{"compound": "Sr3SbBO3", "space_group": "P63/mmc", "method": "HSE06", "calculated minimum direct band gap [eV]": 3.03}
{"compound": "NaAs4O6I", "space_group": "P6/mmm", "method": "r2SCAN with spin-orbit coupling", "r2SCAN spin splitting at the valence band maximum [meV]": 0.000, "valence-band-edge Rashba constant calculated with r²SCAN [eV Å]": 0.00, "r²SCAN spin-splitting energy ΔE at the CBM [meV]": 0.000, "r2SCAN Rashba coefficient αR at the CBM [eV Å]": 0.00, "valley splitting Δv of the valence band edge at the r²SCAN level [meV]": 0.000}
{"compound": "WSe2 containing 10^17.1 Ta atoms/cm³, grown at 1000 °C and anion richness 0.3 (0 = anion-poor, 1 = anion-rich)", "method": "VASP (PBEsol)", "decimal logarithm of the hole number density per cubic centimetre": 17.02, "base-10 logarithm of the equilibrium solubility in cm⁻³": 21.16, "dopant supersaturation [eV]": -1.60}
{"compound": "Li2TiF6 (lithium hexafluorotitanate)", "space_group": "P-31m", "method": "r2SCAN", "calculated band gap [eV]": 5.22}
{"compound": "NaInSnO4", "space_group": "Pnma", "method": "r2SCAN+rVV10", "magnetization M [Bohr magnetons per atom]": 0.00}
{"compound": "AlTl2TeI3", "space_group": "P-1", "method": "r2SCAN+rVV10", "magnetization M [Bohr magnetons per atom]": 0.00}
{"compound": "ThNF", "space_group": "R-3m", "system": "(0001) surface", "method": "r2SCAN", "IP [eV]": 4.22}
{"compound": "Tl2ICl", "space_group": "P4/mmm", "method": "r2SCAN+rVV10", "mean atomic volume [Å³/atom]": 31.8}
{"compound": "InP, doped with 10^17 cm⁻³ Mg, grown at 600 °C with anion share 0.7", "method": "Our DFT code (r2SCAN)", "remark": "an upper limit", "log10 of the compensating charge density in cm⁻³": 12}
{"compound": "TlLi2Cl3", "space_group": "Immm", "method": "r2SCAN+rVV10", "mean atomic volume [Å³/atom]": 21.9}
{"compound": "Be2BaGe2", "space_group": "I4/mmm", "method": "PBE", "magnetization M [Bohr magnetons per atom]": 0.00}
{"compound": "Yb3PtN", "space_group": "Pm-3m", "method": "r2SCAN+rVV10", "mean atomic volume [Å³/atom]": 19.7}
{"compound": "InSe containing 10^17.5 Cd atoms/cm³, grown at 600 °C and anion richness 0 (0 = anion-poor, 1 = anion-rich)", "method": "HSE06 defect energies", "acceptor level measured from the valence-band edge [eV]": 0.137}
{"compound": "B2 RuGa", "space_group": "Pm-3m", "method": "r2SCAN", "calculated density [g/cm³]": 10.52, "energy above the convex hull of competing phases [meV atom⁻¹]": 5, "cohesive energy [eV atom⁻¹]": 4.89, "N(EF) [per eV per atom]": 0.88}
{"compound": "silver iodide-IV", "method": "HSE06", "calculated minimum direct band gap [eV]": 2.38, "lab value": "AgI (wurtzite, P63mc): band gap 2.8 eV (300 K)"}
{"compound": "Tl2Ba2Pb3F12", "space_group": "C2/m", "method": "r2SCAN", "ΔEf [eV atom⁻¹]": -2.90}
{"compound": "Sn2AuPd", "space_group": "Pnnm", "method": "r2SCAN", "magnetization M [Bohr magnetons per atom]": 0.00}
{"compound": "SnSe containing 10^17.5 Na atoms/cm³, grown at 700 °C and anion richness 1 (0 = anion-poor, 1 = anion-rich)", "method": "VASP (PBEsol with hybrid band edges)", "decimal logarithm of the hole number density per cubic centimetre": 19.75, "acceptor level measured from the valence-band edge [eV]": 0.00163, "log10 of the compensating charge density in cm⁻³": 15.94, "base-10 logarithm of the equilibrium solubility in cm⁻³": 20.44, "dopant supersaturation [eV]": -0.752}
{"compound": "L21 AlCu2Sc", "method": "r2SCAN", "ΔEf [eV atom⁻¹]": -0.43}
{"compound": "ZnSO4·H2O", "space_group": "C2/c", "method": "r2SCAN+rVV10", "mean atomic volume [Å³/atom]": 9.6, "lab value": "volume 9.83 Å³/atom (diffraction)"}
{"compound": "Er4ReHO3(C2O4)2(HPO3)3·8H2O", "space_group": "P1", "method": "r2SCAN", "ΔEf [eV atom⁻¹]": -1.73}
{"compound": "HF with O=C(O)C(Cl)(Cl)Cl at 235 °C and 20000 Pa", "method": "B3LYP-D3(BJ) saddle energies with OrbMol vibrations in Eyring rates", "remark": "the pressure is the additive's, beside 1,000 Pa of HF", "fraction of the nitride etch rate due to the additive": 0.98, "log10 of the nitride etch rate in nm/min": -1.20, "log₁₀ S (selectivity for nitride)": 4.80}
{"compound": "ThGeS", "space_group": "I4/mmm", "method": "r2SCAN+rVV10", "mean atomic volume [Å³/atom]": 22.3, "lab value": "volume 22.18 Å³/atom (diffraction)"}
{"compound": "Si4BC4P", "space_group": "R3m", "method": "r2SCAN", "calculated band gap [eV]": 0.33}